Simulation summary

Nb2IrPt5 (I4/mmm) (-3% [100] uniaxial strain) was studied in LDA, where its density of states within about 0.2 eV of the Fermi level equals 0.960 states/eV per atom.
SrRuP (P4/nmm) (under biaxial strain of -1.6% in the (001) plane) was studied in r2SCAN, where its strain normal to the (001) plane equals 1.269 %.
Within vdW-DF-cx, NbIr (P4/mmm) (-1.6% biaxial strain in the (110) plane) is found to have a density of states within about 0.2 eV of the Fermi level of 0.783 states/eV per atom, a mean Fermi velocity of 6.253 10⁵ m/s, an energy relative to the unstrained cell of 8.785 meV/atom and a mean in-plane stress, positive in tension of -5.403 GPa.
Within PBEsol, PbCdSn2Te4 (P2/m) (-2.4% [001] uniaxial strain) is found to have a volume of 30.4 Å³ per atom.
YZrLi2 (Fm-3m) (cell parameters taken from YZrZn2) was studied in r2SCAN, where its mean distance to the nearest neighbour equals 2.979 Å and its mean distance from the Li site to its 8 nearest neighbours equals 2.979 Å.
LiAuH2 (R-3m) (+1.5% [0001] uniaxial strain) was studied in r2SCAN, where its volume equals 10.7 Å³ per atom.
Within PBEsol, MgAl2TiO6 (R3) (-3.6% [0001] uniaxial strain) is found to have a lowest optical phonon at the zone centre (negative if imaginary) of 253.3 cm⁻¹.
Within HSE06, MoRhPt (I4mm) is found to have a density of states within about 0.2 eV of the Fermi level of 0.615 states/eV per atom and a mean Fermi velocity of 6.102 10⁵ m/s.
Ca4SnPbTe6 (C2/m) was studied in HSE06, where its formation energy equals -1.34 eV per atom.
Within optB88-vdW, In3B2As5 (I-4m2) is found to have a calculated band gap of 0.00 eV.
TiW2Ru (Immm) was studied in HSE06, where its calculated band gap equals 0.00 eV.
BaGa2Se2Te2 (Cccm) was studied in PBEsol, where its elastic Debye temperature equals 181.5 K.
Within PBEsol, NbIr2Cu (P4/mmm) is found to have a volume of 14.2 Å³ per atom.
Hf2PtS6 (P-3m1) was studied in HSE06+D3, where its lattice constant a equals 3.580 Å, its lattice constant c equals 17.30 Å, its density equals 6.435 g/cm³, its mean distance to the nearest neighbour equals 2.477 Å, its shortest distance from S to its first shell of neighbours equals 2.382 Å and its longest distance from S to its first shell of neighbours equals 2.525 Å.
Within PBEsol, Cs2KRhCl6 (Fm-3m) is found to have a bulk modulus of 22 GPa.
Within PET-MAD-S 1.6 (machine-learned potential), FrKTiCl6 (F-43m) is found to have a shear modulus (Hill average) of 7.28 GPa, a Young's modulus (Hill average) of 19.07 GPa, an elastic constant C11 of 23.08 GPa, an elastic constant C12 of 13.56 GPa, an elastic constant C44 of 9.68 GPa and a Poisson's ratio (Hill average) of 0.310.
Within GW (G0W0 from r²SCAN), Ag2HgO4 (I41/a) is found to have a calculated band gap of 1.56 eV.
Within PBEsol, Al3As2Sb (P3m1) is found to have a lowest optical phonon at the zone centre (negative if imaginary) of 50.98 cm⁻¹.
Within HSE06, TlInBi2O8 (C2/m) (remark: doubtful: the cell and its end members may not have kept one structure) is found to have an energy of mixing from InBiO4 and TlBiO4 in the Cmcm structure of 85.08 meV/atom.
Within HSE03, MnAu5 (Cmmm) is found to have a calculated band gap of 0.00 eV.
Within PBEsol, ordered In0.5Ga0.5N (P3m1) (at 6 gigapascals) is found to have a volume of 12.9 Å³ per atom.
Within PET-OMAD-S (machine-learned potential), Ag2HgSnTe4 (I-42m) is found to have a volume of 33.0 Å³ per atom.
Within GW (G0W0 from PBE), ordered MgS0.5Se0.5 (R-3m) (biaxially strained by +1% in the (0001) plane, cell otherwise fixed) is found to have a calculated band gap of 3.27 eV.
Bi2O2Se (I4/mmm) (at 10 gigapascals) was studied in PET-OMAD-S (machine-learned potential), where its mean lattice thermal conductivity at 300 K equals 6.890 W/(m K), its lattice thermal conductivity across the c axis at 300 K equals 8.303 W/(m K), its lattice thermal conductivity along the c axis at 300 K equals 4.065 W/(m K) and its mean lattice thermal conductivity at 300 K with a single isotope of each element equals 7.015 W/(m K). In the lab, Bi2O2Se (I4/mmm) at ambient pressure shows a thermal conductivity of 1 W/(m K) (polycrystal, 295 K, measured total). In the lab, Bi2O2Se (I4/mmm) at ambient pressure shows a thermal conductivity of 1.74 W/(m K) (single crystal, in the basal plane, 300 K, frequency-domain thermoreflectance) and a thermal conductivity of 0.92 W/(m K) (single crystal, along c, 300 K, frequency-domain thermoreflectance).
Zn4SeS2Te (Cm) (+1.2% uniaxial strain along [100]) was studied in PET-OMat-S (machine-learned potential), where its volume equals 23.4 Å³ per atom.
Al4N3P (P-43m) was studied in HSE06, where its calculated smallest direct gap equals 0.721 eV.
Within SOGGA, ordered Sc0.75Ga0.25N (Cmmm) (under biaxial strain of -1% in the (010) plane) is found to have a calculated smallest direct gap of 0.318 eV.
Within PBEsol, YPd2Ge2 (I4/mmm) (-0.5% uniaxial strain along [100]) is found to have a density of states within about 0.2 eV of the Fermi level of 0.533 states/eV per atom, an energy relative to the unstrained cell of 0.115 meV/atom and a uniaxial stress, positive in tension of -0.468 GPa.
Na5CuO4 (C2/m) was studied in PBEsol+U+D3(BJ), where its volume equals 13.4 Å³ per atom.
Within PBEsol, Zn2SnSe4 (I-4) (at 3 gigapascals) (remark: doubtful) is found to have a mean electronic relative permittivity of 9.429 and a long-wavelength refractive index (mean over directions) of 3.071.
Within HSE06, B2AsP (P3m1) (m/n superlattice, m = 1, n = 1) is found to have a calculated band gap of 1.72 eV.
MgZnGeSe4 (I-4) was studied in WC (remark: doubtful), where its hole mass (harmonic mean over directions) equals 0.557 m_e.